r2SCAN run on Sr17LaCoTi6Ge2O36 (space group I4mm) finished: volume = 13.4 Å³ per atom
r2SCAN+rVV10 run on Sn2TaSe2 (tin tantalum selenide) (space group No. 42) finished: volume = 23.9 Å³ per atom
revTPSS run on Ca4Tm2Pb2CO (space group P4/mmm) finished: volume = 22.8 Å³ per atom
r2SCAN+rVV10 run on tantalum oxytrifluoride (TaOF3) (space group No. 87) finished: volume = 13.3 Å³ per atom
r2SCAN run on Fe-Ni compound FeNi2 (space group No. 123) finished: volume = 10.9 Å³ per atom
r2SCAN run on Mn2GaAlSi2 (space group P4mm) finished: volume = 11.9 Å³ per atom
r2SCAN run on AcTiO3 (actinium titanium oxide) (space group No. 62) finished: volume = 12.9 Å³ per atom
r2SCAN run on manganese distannide (MnSn2) (space group No. 140) finished: volume = 21.1 Å³ per atom [expt.: volume 19.94 Å³/atom (157 K, diffraction)]
r2SCAN+U run on MgTiIrO6 (space group P42nm) finished: volume = 10.7 Å³ per atom
r2SCAN run on Mg2Mn(CN2)3 (space group No. 12) finished: volume = 11.1 Å³ per atom
r2SCAN+rVV10 run on mercury sulfide (HgS) (space group No. 15) finished: volume = 24.3 Å³ per atom [expt.: HgS (F-43m): volume 25.05 Å³/atom (diffraction)]
PBEsol run on Nb2BSe (space group No. 194) finished: volume = 14.8 Å³ per atom